DFT results

Task: estimate the r2SCAN+D3(BJ)-ATM result for C_i^0 in W5Mo7 (#10) (supercell of 24 atoms).
Answer: density of states within about 0.4 eV of the Fermi energy 0.567 states/eV per atom

Q: What does r2SCAN meta-GGA give for v_N^0 (site 4 of 4) in Hf4Zr3N7 (#12) (supercell of 42 atoms)?
A: The density of states within about 0.4 eV of the Fermi energy is 0.331 states/eV per atom.

Task: estimate the PET-OMAD-S (machine-learned potential) result for wolframite-type MgWO4.
Answer: volume 11.0 Å³/atom
Measurements on it find a volume of 10.98 Å³/atom (diffraction).

Task: estimate the r2SCAN meta-GGA result for the (010) surface of Ta10Nb3 (P-1) (10.8 Å film).
Answer: surface energy 2.85 J m-2

Task: estimate the HISS result for RaAs2O6(10-11) surface (#162) (7.0 Å thick layer).
Answer: calculated Eg 5.98 eV

Q: What does r2SCAN+SOC give for Nb_Ti in TiCoAl (#107) (1 in every 9 substituted)?
A: The density of states within about 0.4 eV of the Fermi energy is 0.876 states/eV per atom.

Task: estimate the WC result for Cd substituting for Au in Y3AuZn2 (P-3m1) (1 in 6).
Answer: density of states within about 0.4 eV of the Fermi energy 0.862 states/eV per atom

Q: What does HSE06 hybrid DFT give for v_S^0 (site 1 of 5) in WMo2S5Te (#156) (supercell of 36 atoms)?
A: The calculated energy separation between the highest filled and lowest empty states is 0.000 eV.